Experimentally, unstrained FeSb2 (marcasite, Pnnm) has a density of 8.27 g/cm³ (from X-ray cell). FeSb2 in I4/mcm (+1% uniaxial strain along [001]) was studied in DFT (PBEsol), where its a equals 6.270 Å, its length of lattice vector c equals 5.722 Å, its calculated density equals 8.839 g/cm3, its mean nearest-neighbour (NN) spacing equals 2.742 Å, its shortest center-to-vertex distance in the Sb coordination polyhedron equals 2.742 Å and its longest Sb bond length in the first coordination shell equals 3.536 Å.

Within rev-vdW-DF2, Sn2Ge2SSe3 in No. 6 is found to have an a of 4.476 Å, a b of 3.980 Å, a length of lattice vector c of 11.15 Å, a calculated density of 5.446 g/cm3, a mean nearest-neighbour (NN) spacing of 2.639 Å and an angle between the a and c axes of the conventional cell of 90.12 degrees.

Experimentally, LaH2 (Fm-3m) has a = 5.669 Å (fcc) and a density of 5.14 g/cm³ (fcc). fluorite-type LaH2 in Fm-3m (started as fluorite) was studied in DFT (PBEsol), where its a equals 5.592 Å, its calculated density equals 5.354 g/cm3, its mean nearest-neighbour (NN) spacing equals 2.421 Å and its minimum nearest-neighbour distance for La equals 2.421 Å.

CsSrCl3 in Cm (-0.75% uniaxial strain along [100]) was studied in DFT (PBEsol), where its a equals 7.898 Å, its b equals 7.981 Å, its length of lattice vector c equals 5.640 Å, its calculated density equals 3.054 g/cm3, its mean nearest-neighbour (NN) spacing equals 2.980 Å and its average lateral strain equals 0.280 %.

Within DFT (PBE), GaSn in No. 119 is found to have an a of 5.558 Å, a length of lattice vector c of 3.104 Å, a calculated density of 6.526 g/cm3 and a mean nearest-neighbour (NN) spacing of 2.885 Å.

Within DFT (PBEsol), TaWTi2Si4 in No. 25 (+2% biaxial strain parallel to (100)) is found to have an a of 2.923 Å, a b of 8.221 Å, a length of lattice vector c of 4.997 Å, a calculated density of 7.922 g/cm3, a mean nearest-neighbour (NN) spacing of 2.633 Å and a shortest center-to-vertex distance in the Ti coordination polyhedron of 2.629 Å.

Within DFT (r2SCAN), La3Ag3Si2Ge in No. 174 (+1% biaxial strain parallel to (0001)) is found to have an a of 7.459 Å, a length of lattice vector c of 4.361 Å, a calculated density of 6.867 g/cm3, a mean nearest-neighbour (NN) spacing of 2.929 Å, a shortest center-to-vertex distance in the Si coordination polyhedron of 2.838 Å and a longest Si bond length in the first coordination shell of 3.131 Å.

Within DFT (PBE), a sheet of In2Te2S is found to have an a of 4.092 Å, a b of 7.139 Å, a mean nearest-neighbour (NN) spacing of 2.873 Å and a vertical height h between the lowest and highest atoms of 6.651 Å.

InAlTe3 in P63/mmc (at 4 GPa) was studied in DFT (PBE), where its a equals 4.471 Å, its length of lattice vector c equals 17.21 Å, its calculated density equals 5.846 g/cm3, its mean nearest-neighbour (NN) spacing equals 2.740 Å, its shortest center-to-vertex distance in the Al coordination polyhedron equals 2.582 Å and its longest Al bond length in the first coordination shell equals 2.767 Å.

Within DFT (PBEsol), L11 NiCu in No. 166 is found to have an a of 2.477 Å, a length of lattice vector c of 12.23 Å, a calculated density of 9.374 g/cm3 and a mean nearest-neighbour (NN) spacing of 2.477 Å.

In the lab, unstrained Si3N4 (α, P31c) shows a = 7.752, c = 5.62 Å (wool, X-ray diffraction) and a density of 3.2 g/cm³ (ceramic, hot pressed). Within DFT (PBEsol), alpha-Si3N4 in No. 159 (-1% biaxial strain parallel to (0001)) is found to have an a of 7.717 Å, a length of lattice vector c of 5.685 Å, a calculated density of 3.179 g/cm3, a mean nearest-neighbour (NN) spacing of 1.731 Å, a shortest center-to-vertex distance in the Si coordination polyhedron of 1.726 Å and a longest Si bond length in the first coordination shell of 1.753 Å.

Within DFT (PBE), CsTlAs2F12 in No. 2 (-2.4% biaxial strain parallel to (001)) is found to have an a of 5.134 Å, a b of 5.141 Å, a length of lattice vector c of 10.76 Å, a calculated density of 4.276 g/cm3, a mean nearest-neighbour (NN) spacing of 1.940 Å and a shortest center-to-vertex distance in the Tl coordination polyhedron of 3.048 Å.

SrPbZrTiO6 in No. 216 was studied in DFT (PBE), where its a equals 8.126 Å, its calculated density equals 6.559 g/cm3, its mean nearest-neighbour (NN) spacing equals 2.165 Å, its shortest center-to-vertex distance in the Zr coordination polyhedron equals 2.090 Å and its longest Zr bond length in the first coordination shell equals 2.090 Å.

Experiment gives Si2N2O (Cmc21) a = 8.872, b = 5.492, c = 4.849 Å (diffraction, on the paper's own axes). Experiment gives unstrained Si2N2O (orthorhombic, Cmc21) a density of 2.81 g/cm³ (theoretical density). Si2N2O in Cmc21 (-1.5% biaxial strain in the (001) plane) was studied in DFT (PBEsol), where its a equals 8.797 Å, its b equals 5.438 Å, its length of lattice vector c equals 4.882 Å, its calculated density equals 2.849 g/cm3, its mean nearest-neighbour (NN) spacing equals 1.665 Å and its shortest center-to-vertex distance in the O coordination polyhedron equals 1.627 Å.

Experiment gives CuInTe2 (I-42d) a = 6.179, c = 12.36 Å (tetragonal) and a density of 6.1 g/cm³ (chalcopyrite). chalcopyrite CuInTe2 was studied in DFT (PBE), where its a equals 6.295 Å, its length of lattice vector c equals 12.64 Å, its calculated density equals 5.749 g/cm3 and its mean nearest-neighbour (NN) spacing equals 2.672 Å.

Within DFT (r2SCAN), Ru3IrO8 in No. 12 (-0.75% biaxial strain parallel to (001)) is found to have an a of 8.904 Å, a b of 6.220 Å, a length of lattice vector c of 4.535 Å, a calculated density of 8.244 g/cm3, a mean nearest-neighbour (NN) spacing of 1.943 Å and a shortest center-to-vertex distance in the Ru coordination polyhedron of 1.937 Å.